Calculated properties

Calculations on MgCd2Hg2Te5 in #44 (+3% biaxial strain in the (001) plane) with GW (G0W0 from r²SCAN) yield a computed minimum direct energy gap of 0.825 eV.
With r²SCAN+D3(BJ), we obtain for S in #14 (-2.4% biaxial strain in the (100) plane) a cell parameter a of 9.934 Å, a unit cell dimension b of 7.513 Å, a c-axis lattice parameter of 9.102 Å, a ρ of 2.239 g/cm3, an average nearest-neighbor distance of 2.002 Å and a shortest bond length from S to its first coordination sphere of 1.974 Å. Experiment gives S (P21/c) a = 9.68, b = 7.641, c = 9.409 Å (163 K, X-ray structure analysis, on the paper's own axes). Experiment gives unstrained S (monoclinic, P21/c) a density of 2 g/cm³ (298 K).
Calculations on BaCa2GaO4F in #140 (-2% biaxial strain in the (001) plane) with HSE06 yield a perpendicular strain ε_⊥ along the (001) normal of 0.998 %.
With HSE06, we obtain for RbFeGaF6 in #149 (+1.2% shear strain between [0001] and [1-100]) an average nearest-neighbor distance of 2.024 Å, a shortest bond length from Rb to its first coordination sphere of 2.828 Å and a longest Rb–neighbour distance in the first coordination sphere of 2.864 Å.